NbBr5 in I4/m by r2SCAN -> direction-averaged hole mass mh (harmonic mean) 2.016 m0
cubic spinel ZnIn2O4 by PBEsol -> volume per atom 13 Å^3/atom
Al3 Co1 Cu2 in Fmm2 by SevenNet-l3i5 (machine-learned potential) -> volume per atom 13 Å^3/atom
PbGeSi2O8 in C2 by SevenNet-l3i5+D3(BJ) (machine-learned potential) -> Hill shear modulus 18.49 GPa, aggregate Young's modulus Y (VRH) 42.57 GPa, Hill-averaged Poisson ratio 0.151, isotropic aggregate VP 3.229 km/s, shear sound speed (polycrystalline) 2.070 km/s, ΘD (elastic) 275.2 K
ordered Ba0.5Sr0.5TeO3 in Pm by SevenNet-l3i5+D3(BJ) (machine-learned potential) -> volume per atom 18 Å^3/atom
ordered Hf0.75Zr0.25 in Pmm2 by PET-OMat-S (machine-learned potential) -> lowest optical-branch frequency at the BZ center (negative for an imaginary mode) 68.65 1/cm
Mg4GeSiO8 in P3m1, -1.6% uniaxial strain along [0001] by r2SCAN -> lattice parameter a 5.980 Å, length of lattice vector c 4.778 Å, calculated density 3.658 g/cm³, average nearest-neighbour interatomic distance 1.796 Å, shortest bond length from Si to its first coordination sphere 1.616 Å, largest Si–ligand distance in the first coordination shell 1.653 Å
ordered Hf0.5Zr0.5O2 in I41/a, +2.4% uniaxial strain along [001], other dimensions held by PBEsol -> effective mass of electrons 0.86 m0
ordered Li0.5Na0.5O in P4/mmm by PBEsol -> calculated density 2.356 g/cm³, average nearest-neighbour interatomic distance 2.217 Å, lattice parameter a 3.138 Å, length of lattice vector c 4.433 Å, ⟨dNN⟩ (Li site, 6-fold coordination) 2.218 Å
Sb1 Sn1 in P4/mmm, +1.5% uniaxial strain along [110], other dimensions held by PET-OMAD-S (machine-learned potential) (remark: without LO-TO splitting) -> highest phonon wavenumber at q = 0 (without LO–TO splitting) 123 1/cm
NbWNiSi6 in I4mm by PBE -> average DOS within approximately ±0.2 eV of the Fermi level 0.226 states/eV per atom
Hf1 N4 Ta1 Zr2 in P3m1 by LDA -> average DOS within approximately ±0.4 eV of the Fermi level 0.327 states/eV per atom
Ga5 N1 P4 in R3m by PBE -> lattice parameter a 3.779 Å, length of lattice vector c 46.17 Å, calculated density 4.245 g/cm³, average nearest-neighbour interatomic distance 2.258 Å
2H-CaGe2 by PET-OMat-S (machine-learned potential) -> volume per atom 24 Å^3/atom
N1 V1 in Fm-3m, at 9 GPa by AM05 -> volume per atom 8 Å^3/atom; vs experimental value: N1 V1 (Fm-3m) at ambient pressure: volume 8.77 Å³/atom (diffraction)
Co1 Fe2 Mn1 Ni8 in Pmm2 by PW91 -> total magnetic moment per atom 1.3 μB per atom